Formula & Symmetry & Case & experimental value & Theory & Cell volume per atom [Å3/atom] \\
\hline
monoclinic FeTe$_4$Ti$_2$ & C2/m & - & - & PET-OMat-S (machine-learned potential) & 24 \\
triclinic C$_{10}$H$_{10}$Cl$_2$HgN$_6$O$_2$ & P$\bar{1}$ & at 1.5 GPa & C10H10Cl2HgN6O2 (P-1) at ambient pressure: volume = 11.54 Å³/atom (298 K, diffraction) & PET-OMAD-S+D3(BJ) (machine-learned potential) & 10 \\